First-principles data

At the PET-OMat-S (machine-learned potential) level, nickel(II) pyrophosphate (space group No. 12) shows a V/N of 10.8 A^3/atom. Experiment gives Ni2P2O7 (P21/c) a volume of 10.68 Å³/atom (diffraction).

According to r2SCAN, CoNiSi (space group No. 62) (at 20 GPa) has a calculated energy gap of 0.00 eV.

According to r2SCAN, BaAg₂AlTe₄ (space group No. 121) has a V/N of 32.0 A^3/atom.

At the PBEsol level, Cr₂PdTe₆ (space group No. 162) shows a magnetic moment of 0.56 Bohr magnetons per atom.

At the r2SCAN level, Sc₄WMn₅ (space group No. 123) (spins ferromagnetic) (remark: doubtful) shows a formation energy per atom of 0.02 eV per atom.

At the r2SCAN+D3(BJ) level, Y₂CAt₂ (space group No. 164) shows a formation energy per atom of -1.21 eV per atom.

According to PBEsol, Ba2YNbO6 (space group Fm-3m) (+2.4% biaxial strain in the (001) plane, other dimensions held) (remark: doubtful) has an orientationally averaged effective hole mass (harmonic average) of 1.452 m₀.

At the PBEsol+DMFT level, lanthanum orthoferrite (space group No. 99) shows a calculated energy gap of 1.30 eV.

According to TASK, MgCd3Zn2Te6 (space group P3m1) has a conduction-band effective mass of 0.22 m₀.

At the r2SCAN level, Cd4Sn3S7 (space group Imm2) shows a formation energy per atom of -0.58 eV per atom.

According to MACE-MPA-0 (machine-learned potential), Sn₃Si (space group No. 51) has a formation energy per atom of 0.12 eV per atom.

According to r2SCAN+D3(BJ), Bi₃Se₃O₂ (space group No. 139) (at 4 GPa) has a volumetric change of -5.180 %.

At the r2SCAN level, ScOs₂ (space group No. 227) shows a compression modulus of 249 GPa.

At the LDA level, MnPtTe (space group No. 160) shows a N(E) within ~0.4 eV of E_F of 0.386 states/eV per atom and a maximum site-projected spin moment of 3.870 μB.

According to rev-vdW-DF2, 1T-vanadium ditelluride has a magnetic moment of 0.25 Bohr magnetons per atom.

According to HSE06, UAuC2 (space group P4/nmm) has a magnetic moment of 0.58 Bohr magnetons per atom.

At the DD-r2SCANH level, ZnN₆ (space group No. 5) shows a calculated energy gap of 6.88 eV.

According to r2SCAN, Y₄As₃P (space group No. 221) has a V/N of 24.2 A^3/atom.

According to r2SCAN, Mo₁₇O₄₇ (space group No. 10) has a N(E) within ~0.4 eV of E_F of 0.212 states/eV per atom.

According to PBEsol, LuCuO₂ (space group No. 166) (-0.8% uniaxial strain along [1-100]) has a V/N of 14.3 A^3/atom.

At the HSE06 level, Zr₆AlGaP (space group No. 174) shows a N(E) within ~0.2 eV of E_F of 0.607 states/eV per atom.

According to HSEsol, monoclinic digallium triselenide (-2% uniaxial strain along [001]) has a calculated minimum vertical band gap of 2.000 eV. When unstrained Ga2Se3 (β, Cc) is measured, the band gap is 1.98 eV (300 K, electrical).

According to HISS, CoIn₆ (space group No. 123) (+1% uniaxial strain along [100]) has a V/N of 22.7 A^3/atom.

At the r2SCAN level, MgSc₂N (space group No. 194) shows a V/N of 17.9 A^3/atom.